We ran DFT (PBEsol) on the barium scandium gallium oxide BaScGa2O6 (space group R-3) and found that its average volume per atom is 14.8 A^3/atom.
We ran r2SCAN meta-GGA on BaSrAu2S2H2 (space group P4mm) and found that its average volume per atom is 19.5 A^3/atom.
When the magnesium cadmium mercury sulfide MgCd2HgS4 (space group I-42m) is calculated with DFT-LDA, the average volume per atom is 23.5 A^3/atom.
When PbGe3C2 (space group P3m1) is calculated with CHGNet 0.3.0 (machine-learned potential) (remark: doubtful: it relaxed to a cell whose proportions differ from the given one's by over 8%), the average volume per atom is 18.7 A^3/atom.
We ran DFT (PBEsol) on DySH (space group P-6m2) and found that its average volume per atom is 14.4 A^3/atom.
We ran DFT (PBEsol) on intermetallic FePt4Ni2Pd (space group Pm) and found that its average volume per atom is 13.6 A^3/atom.
We ran r2SCAN meta-GGA on K2NiF4-type La2NiO4 and found that its average volume per atom is 13.4 A^3/atom. In experiments on it, the volume is 13.61 Å³/atom (diffraction).
We ran r2SCAN meta-GGA on the cadmium mercury zinc telluride Cd2HgZn2Te5 (space group R3m) (R3m ordering, 30% unlike pairs) and found that its average volume per atom is 32.6 A^3/atom.